Computed values

Calculations on Hg8SeTe7 (Pmm2) (+2.4% biaxial strain parallel to (001)) with DFT-r2SCAN yield an energy relative to the unstrained cell of 3.960 meV/atom and a mean in-plane stress, positive in tension of 0.788 GPa.
Calculations on K2HgF6 (Fm-3m) with DFT-PBEsol yield a formation energy of -1.76 eV/atom.
With DFT-r2SCAN, we obtain for InAl5P2As4 (P3m1) (at 1.5 GPa) a mean electron effective mass of 0.34 m_e.
Calculations on Nb2WCo4Ag (Pmmm) (+1.5% axial strain in the [100] direction) with DFT-PBEsol yield a density of states within about 0.2 eV of the Fermi level of 0.905 states/eV per atom, an energy relative to the unstrained cell of 1.426 meV/atom and a uniaxial stress, positive in tension of 2.608 GPa.
Calculations on YTi2N3 (I4/mmm) with TM (remark: doubtful: the average over energy may be far from the value at the Fermi level itself, and can even change the other way) yield a density of states within about 0.2 eV of the Fermi level of 0.404 states/eV per atom.
Calculations on Sr2CoPd3Ga4 (P-4m2) with DFT (LDA) (remark: doubtful: it includes the strain energy of another functional's geometry) yield a formation energy of -0.58 eV/atom.
With DFT (LDA), we obtain for MgZn3STe3 (R3m) a volume of 26.6 Å³/atom.
Calculations on CS2 (carbon bisulfide) (Cmce) with HSE06+BSE yield a binding energy of the lowest direct exciton of 2.844 eV and an energy of the lowest bright exciton of 3.430 eV.
Calculations on CoB (cobalt monoboride) (Pnma) (+0.75% biaxial strain parallel to (100)) with DFT-PBEsol yield a reflectance at 589 nm of 61.54 %, a refractive index at 589 nm of 2.813, an extinction coefficient at 589 nm of 3.836, a refractive index at 193 nm of 2.106 and an extinction coefficient at 193 nm of 1.985.
Calculations on Sr2Pd2Ag (C2/c) with PBEsol+SOC yield a density of states within about 0.2 eV of the Fermi level of 0.329 states/eV per atom.
Calculations on GaBiTa2O8 (Cm) with DFT-HSE06 yield a formation energy of -2.38 eV/atom.
Calculations on Ta2Nb2VN5 (P-6m2) with WC yield a density of states within about 0.2 eV of the Fermi level of 0.099 states/eV per atom.
Calculations on Fe2Ge4SeTe5 (C2/m) with SevenNet-0 (machine-learned potential) yield a shear modulus (Hill average) of 28.48 GPa, a Young's modulus (Hill average) of 72.67 GPa, a Poisson's ratio (Hill average) of 0.276, a longitudinal speed of sound in a polycrystal of 3.687 km/s, a transverse speed of sound in a polycrystal of 2.052 km/s and an elastic Debye temperature of 239.6 K.
Calculations on TiTa2NiAl8 (Pmm2) with GAM yield a density of states within about 0.4 eV of the Fermi level of 0.502 states/eV per atom.
Calculations on VB (vanadium monoboride) (Pnma) with DFT-r2SCAN yield a volume of 9.0 Å³/atom. When VB (Cmcm) is measured, the volume is 9.43 Å³/atom (diffraction).
Calculations on MnRuBr6 (C2/m) (-2.4% biaxial strain parallel to (010)) with DFT-HSE06 yield a largest spin moment on one atom of 4.502 μB.
With N12, we obtain for CdZn2BiSb (P-3m1) (-1.5% biaxial strain parallel to (0001)) a density of states within about 0.2 eV of the Fermi level of 0.353 states/eV per atom, an energy relative to the unstrained cell of 3.402 meV/atom and a mean in-plane stress, positive in tension of -1.311 GPa.
With DFT-r2SCAN, we obtain for Cs2CoSeSF (Cm) (remark: doubtful) a mean electron effective mass of 0.92 m_e.
With WC, we obtain for MoRuCoSi3 (Pmm2) (remark: doubtful: it includes the strain energy of another functional's geometry) a formation energy of -0.32 eV/atom.
With MS2, we obtain for Ca2HfGeO6 (I4/m) an onset of strong absorption (10 per μm) of 5.808 eV, a reflectance at 589 nm of 12.00 %, a refractive index at 589 nm of 2.060, an extinction coefficient at 589 nm of 0.000, a refractive index at 193 nm of 2.886 and an extinction coefficient at 193 nm of 1.155.
With DFT-HSE06, we obtain for NiCuAl2 (Cmme) a lowest optical phonon at the zone centre (negative if imaginary) of 103.3 cm⁻¹.
Calculations on PdCo6 (C2/m) with EAM (force field) yield a volume of 11.8 Å³/atom.
Calculations on Pb2Cd4Se3Te3 (Cm) with DFT-r2SCAN yield a calculated band gap of 1.06 eV.
Calculations on CrN (I4/mmm) (-2% biaxial strain in the (110) plane) with DFT-HSE06 yield a net magnetic moment of 0.00 μB/atom.